* La2TaNbO2N4 (P1), (100) surface: DFT-r2SCAN (remark: may be polar) surface energy 1.36 J/m2
* BaCeAs₂ (barium cerium arsenide) (Fd3̄m): DFT-r2SCAN net magnetic moment 0.00 μB/atom
* ZnGa₂SnAs₄ (zinc gallium tin arsenide) (I4̄2m), (103) facet: DFT-r2SCAN surface energy 0.76 J/m2
* Nb₂V₄O₉ (niobium vanadium oxide) (P3̄c1), gap: HSE06, wavelength: 589, thickness: 30: r2SCAN+U with independent particles and HSE06's gap spread of the onset of absorption between polarisations 0.08 eV, absorption coefficient at 589 nm 48.02 per μm, limiting solar efficiency of a film 30 nm thick 22.3 %, electronic permittivity by independent particles 9.69
* Nb₅C₄N (P3̄m1): DFT-r2SCAN shear modulus 194 GPa, Young's modulus 482 GPa
* K4Cu3O2(BO3) (P21/m): r2SCAN+U net magnetic moment 0.00 μB/atom
* Sc4C3 (I-43d): DFT-HSE06 net magnetic moment 0.00 μB/atom
* Hf2Ti3GeO12 (Pc): DFT-HSE06 theoretical least direct gap 4.75 eV
* Ba₅In₄Sb₆ (barium indium antimonide) (Pmmn): r2SCAN+rVV10 bulk modulus 35 GPa
* BeV₂O₄ (beryllium vanadium oxide) (I4₁/a): r2SCAN+U bulk modulus 201 GPa
* NiZrS₂ (nickel zirconium sulfide) (P3m1): r2SCAN+rVV10 formation energy -1.40 eV/atom
* mercury(I) molybdate (C2/c): an independent-particle absorption spectrum (r2SCAN, shifted to HSE06's gap) theoretical height of the onset of absorption above the band gap 0.46 eV, birefringence at 589 nm 0.640, refractive index at 589 nm 2.40
* B2O3 (Imm2): DFT-r2SCAN shear modulus 161 GPa, Young's modulus 359 GPa; vs expt.: B2O3 (amorphous): shear modulus 6.4 GPa (solid-like (unrelaxed) modulus of the glass), Young's modulus 17.4 GPa (293 K)
* CuPt-ordered AlGaAs₂, temperature: 300: DFT-r2SCAN lattice thermal conductivity in its best direction at 300 K by the Boltzmann equation in r2SCAN 45.22 W/(m K), mean lattice thermal conductivity with one isotope of each element at 300 K by the Boltzmann equation in r2SCAN 43.70 W/(m K), share of the heat-carrying phonons' scattering that is by four-phonon collisions at 300 K by the Boltzmann equation in r2SCAN 10.1 %, free path beyond which half of the heat is carried at 300 K by the Boltzmann equation in r2SCAN 184.1 nm, lattice thermal conductivity along a at 300 K by the Boltzmann equation in r2SCAN 45.22 W/(m K), lattice thermal conductivity along b at 300 K by the Boltzmann equation in r2SCAN 45.22 W/(m K); vs expt.: Al0.5Ga0.5As (alloy, F-43m): thermal conductivity 11 W/(m K) (alloy)
* Mg₂AgB₃ (magnesium silver boride) (Cmcm): DFT-r2SCAN volume 11.6 Å³/atom
* CsRuC₃N₃ (R3m): r2SCAN+rVV10 formation energy -0.28 eV/atom
* Li3Ho4F15 (Pmma): DFT-r2SCAN (remark: 4f moments left out) net magnetic moment 0.00 μB/atom
* Pt-Hg compound Pt₂Hg (P3̄m1), (101̄1) facet: r2SCAN+rVV10 surface energy 1.25 J/m2
* K-Ag-Au compound K₂Ag₂Au (Immm): DFT-r2SCAN shear modulus 13 GPa, Young's modulus 33 GPa
* Nb₅Ti₄Li₅SiO₂₅ (P1): DFT-r2SCAN electronic permittivity 4.75, lowest optical vibration 68 cm⁻¹, highest vibration at Γ, with the longitudinal shift 1054 cm⁻¹, largest principal refractive index 2.19, largest principal Born charge of Nb 8.64 e
* Ti₄GeB₄N (101̄7) (P6₃/mmc): DFT-r2SCAN surface energy 2.46 J/m2
* magnesium germanium nitride (P4̄m2): r2SCAN+rVV10 bulk modulus 172 GPa
* Tl₂Ta₄O₁₁ (thallium tantalum oxide) (C2/c): DFT-r2SCAN shear modulus 56 GPa, Young's modulus 152 GPa
* WFeB (tungsten iron boride) (Pnma): DFT-r2SCAN net magnetic moment 0.00 μB/atom
* Mn-Ru-Al compound MnRuAl₃ (P3m1): DFT-r2SCAN formation energy -0.41 eV/atom
* IrNiFe₂TaTi₃As₄ (Pmm2): DFT-r2SCAN density 8.89 g/cm³, energy above competing phases 39 meV/atom, cohesive energy 5.23 eV/atom
* Zn-Al compound Zn₃Al (Pm3̄m): DFT-r2SCAN bulk modulus 88 GPa
* Ga₄Mg₇Ba₂Rb₂F₂₄ (111) (Fd3̄m): DFT-r2SCAN (remark: may be polar) surface energy 0.61 J/m2
* brucite Mg(OH)2 (P-3m1): r2SCAN+rVV10 volume 7.8 Å³/atom; vs expt.: volume 8.15 Å³/atom (diffraction)
* Pd₂Ni₂Ag₆LiNaO₁₂ (R3), temperature: 600, bands: hse06, doping: 19: r2SCAN's bands fitted to HSE06's (with spin-orbit coupling) band gap of the bands used, in HSE06 with spin-orbit coupling, negative for an overlap 1.58 eV
* ternary skutterudite Ge₃Ir₂Se₃ (R3̄): a fit to the RPA's screening (on r2SCAN's bands) inverse range of the screening 1.30 Å⁻¹
* Ga₄Be₂NiLi₂NaAs₄ (R3̄m): DFT-PBEsol density 4.83 g/cm³, energy above competing phases 55 meV/atom, states at Fermi level 0.06 per eV per atom